- wurtzite AlN (P63mc), at 1.5 GPa: MACE-MPA-0+D3(BJ) (machine-learned potential) atomic volume 10.3 Å^3/atom [observed: AlN (P63mc) at ambient pressure: volume = 10.43 Å³/atom (diffraction)]
- tetragonal TaMo (P4/nmm, tetragonal), superlattice with 2/2 periodicity: r2SCAN meta-GGA DOS near EF (about ±0.4 eV) 0.617 states/eV per atom, Drude plasma energy ħω_p averaged over directions 7.452 eV, ab-plane unscreened plasma frequency 7.646 eV, Drude ħω_p (c-axis component) 7.051 eV, directionally averaged resistivity–mean free path product 7.218 10⁻¹⁶ Ω m², resistivity–mean free path product in the basal plane 6.839 10⁻¹⁶ Ω m²